marcasite chromium diantimonide
functional: PBE0
characteristic Debye temperature Θ: 291 K
experimental value: Debye temperature 281 K (orthorhombic marcasite, single crystal, calorimetric, heat capacity)

Pt-Cu compound PtCu3 in Pm-3m
functional: DFT-PBE
mean atomic volume: 13 Å3/atom

cubic strontium fluoride in Fm-3m
functional: rev-vdW-DF2
long-wavelength transverse optical (TO) phonon frequency: 214 1/cm
experimental value: zone-centre TO phonon 219 cm⁻¹ (infrared absorption maximum)

europium indium phosphide Eu3In2P4 in Pnnm
functional: r²SCAN0
calculated bandgap: 1.3 eV
experimental value: band gap 0.5 eV (approximate, from ln rho = Eg/2kT fit over 130-300 K, resistivity vs temperature)